DFT results

r2SCAN run on orthorhombic N3Sc2Ti (Immm) finished: lowest optical phonon frequency at Γ (imaginary shown as negative) = 223.6 cm-1
r2SCAN run on orthorhombic NbRbS3 (Cmc2_1) finished: E_form = -1.30 eV atom⁻¹
r2SCAN run on MgZn4S5 (R3m) finished: atomic volume = 20.2 Å^3/atom
GAM run on triclinic Br2ClIn (P1) (remark: doubtful: it includes the strain energy of another functional's geometry) finished: E_form = -0.95 eV atom⁻¹
optPBE-vdW run on Heusler MnPd2Sn (remark: without LO-TO splitting) finished: highest phonon wavenumber at q = 0 (without LO–TO splitting) = 166 cm-1
HSEsol run on rhombohedral NaTe (R3m) finished: calculated minimum direct band gap = 0.835 eV
PET-OMat-S (machine-learned potential) run on Sc2GeTe (R-3m) finished: atomic volume = 23.5 Å^3/atom
HSE06 run on tetragonal AcGaO4Sr (I4mm) finished: calculated band-gap energy = 4.89 eV
HSE06 run on monoclinic Al2Cu2SSe3 (Pm) finished: calculated band-gap energy = 3.63 eV
EAM (force field) run on D019 Co3W, biaxially strained by -3% in the (0001) plane, cell otherwise fixed finished: E_strain = 36.52 meV/atom, avg. in-plane stress (+ = tension) = -17.54 GPa
PBEsol run on rhombohedral GeSn9 (R3m), +1.5% (0001) biaxial strain finished: lowest optical phonon frequency at Γ (imaginary shown as negative) = 25.32 cm-1
HSE06 run on tetragonal Cs2GeTe4Zn (I-42m), using the Cs2ZnSnTe4 cell parameters finished: lowest optical phonon frequency at Γ (imaginary shown as negative) = 31.89 cm-1
PBEsol+D3 run on orthorhombic CdMg3O4 (Pmmm), ε_[100] = +0.75%, uniaxial finished: E_strain = 0.431 meV/atom, axial stress under uniaxial loading (tensile positive) = 1.745 GPa
LDA run on cubic CoZn (Pm-3m) (remark: doubtful) finished: highest spin moment of any atom = 0.526 μB
HSE06 run on tetragonal Au2CuY (P4/mmm) finished: calculated band-gap energy = 0.00 eV
r2SCAN run on tetragonal CaSe2Sn (P4/mmm) (remark: doubtful: the cell and its end members may not have kept one structure) finished: energy of mixing ΔE_mix (reference states: SnSe and CaSe, both in space group Fm-3m) = 14.53 meV/atom
HSE06 run on monoclinic Cl2INa (C2/c), +1% (001) biaxial strain (remark: without LO-TO splitting) finished: highest phonon wavenumber at q = 0 (without LO–TO splitting) = 271 cm-1
LDA run on trigonal Bi2CaMg2 (P-3m1), +1.5% (0001) biaxial strain finished: atomic volume = 29.2 Å^3/atom; vs experiment: unstrained Bi2CaMg2 (P-3m1): volume 29.57 Å³/atom (173 K, diffraction)
MS-B86bl run on orthorhombic As3SSc4 (Cmmm) finished: E_form = -1.56 eV atom⁻¹
HSEsol run on orthorhombic BGa2N2P (Imm2), ε_[001] = +2%, uniaxial finished: calculated band-gap energy = 1.96 eV
PBEsol+DMFT run on cubic Ba2CrO6Sb (Fm-3m) finished: long-time d-shell moment in the paramagnet (maximum over sites) = 2.946 μB, largest instantaneous d-shell moment m_inst = 3.077 μB
LDA run on trigonal Se7Ta4Te (P3m1) finished: average DOS within approximately ±0.4 eV of the Fermi level = 0.519 states/eV per atom
r2SCAN run on Au4GeBi2S (I4/mmm) finished: atomic volume = 21.6 Å^3/atom
PET-OMAD-S (machine-learned potential) run on HfZrCu2 (P4mm) finished: E_form = -0.16 eV atom⁻¹
PET-OMAD-S (machine-learned potential) run on rhombohedral Cl6CsLaNa2 (R3) finished: lowest optical phonon frequency at Γ (imaginary shown as negative) = 39.44 cm-1
LDA run on orthorhombic InN2Sc (Pmma) (remark: doubtful) finished: directional harmonic mean hole mass ⟨1/mh*⟩⁻¹ = 0.721 m_e
PET-MAD-S 1.6 (machine-learned potential) run on CsKZrF6 (P312), -4.5% biaxial strain in the (10-10) plane finished: atomic volume = 21.9 Å^3/atom
LDA+SOC run on trigonal MoO6RbSe (P312) finished: average DOS within approximately ±0.2 eV of the Fermi level = 0.201 states/eV per atom
TM run on IrWO4 (I41md) (remark: doubtful: the cell and its end members may not have kept one structure) finished: energy of mixing ΔE_mix (reference states: IrO2 and WO2, both in space group P42/mnm) = 15.04 meV/atom
RPA@r²SCAN run on PbSc2GeO6 (R3) finished: E_form = -2.63 eV atom⁻¹
vdW-DF2 run on tetragonal AgCo3Ru2 (P4/mmm) (remark: doubtful) finished: average DOS within approximately ±0.2 eV of the Fermi level = 1.499 states/eV per atom
TASK run on triclinic Al2MgS2SeTe (P1) finished: average electron effective mass = 0.42 m_e